First-principles data

Rh2AgCu3 [Pm] by MACE-MPA-0 (machine-learned potential) => volume 13.8 Å³/atom
rhombohedral PbSb2Sn [R3m], at 1 gigapascals by PET-MAD-S 1.6+D3(BJ) (machine-learned potential) => volume 38.6 Å³/atom
tetragonal Hf2N5Nb2Zr [I4mm] by PET-MAD-S 1.6 (machine-learned potential) => volume 11.4 Å³/atom
rhombohedral Ge3N8Si3 [R3], under uniaxial strain of -1.2% in the [0001] direction by MACE-MPA-0 (machine-learned potential) => volume 10.7 Å³/atom
CoPt3Ni2 [C2/m], +1.5% biaxial strain in the (001) plane by SevenNet-l3i5 (machine-learned potential) => volume 13.7 Å³/atom
rhombohedral Si7Sn [R3m] by PBE => volume 22.1 Å³/atom
rhombohedral silver chromium diselenide (AgCrSe2) [R3m], -0.5% equibiaxial strain in (0001) by PBE => volume 21.3 Å³/atom; vs observed: unstrained AgCrSe2 (R3m): volume = 20.66 Å³/atom (4 K, diffraction)
tetragonal O2SbTl [P4mm], -2.25% equibiaxial strain in (001) by PBEsol+D3(BJ) => volume 16.8 Å³/atom
orthorhombic As3GaIn3N [Pmm2] by r2SCAN => volume 23.3 Å³/atom
BaSrTi2O6 [P4mm] by rSCAN => volume 12.4 Å³/atom
potassium chloride (KCl) by r2SCAN => volume 30.7 Å³/atom; vs observed: volume = 31.08 Å³/atom (298 K, diffraction)
orthorhombic CdZn9 [Amm2], at 10 gigapascals by PET-MAD-S 1.6 (machine-learned potential) => volume 13.5 Å³/atom
Ca2Bi [I4/mmm] by PBEsol => volume 32.1 Å³/atom; vs observed: volume = 30.71 Å³/atom (diffraction)
Ta [Im-3m] by r2SCAN => volume 18.2 Å³/atom; vs observed: volume = 18.06 Å³/atom (diffraction)
monoclinic Pb7SSe3Te3 [Cm] by GFN1-xTB (tight binding) => volume 27.3 Å³/atom
cubic Cl6KLiW [F-43m] by PBEsol => volume 24.1 Å³/atom
orthorhombic AsIn3P2 [Pmm2], -2% equibiaxial strain in (001) by PBEsol => volume 25.8 Å³/atom
trigonal HgS2Zn [P3m1], P3m1 ordered phase, 25% dissimilar pairs by PET-OMat-S (machine-learned potential) => volume 23.4 Å³/atom
monoclinic AlGa3O6 [Cm], +0.5% equibiaxial strain in (100) by PBE => volume 10.6 Å³/atom
tetragonal O8SnTa2Ti [I-42m] by PBE => volume 11.9 Å³/atom
monoclinic MoW7 [C2/m], +1.2% equibiaxial strain in (001) by GFN1-xTB (tight binding) => volume 17.5 Å³/atom
double perovskite cesium silver indium bromide by PBEsol => volume 32.5 Å³/atom
AuCNS [P63mc] by PBE => volume 22.1 Å³/atom
trigonal CdS2Zn [P3m1], under uniaxial strain of +3% in the [11-20] direction by PBE => volume 23.3 Å³/atom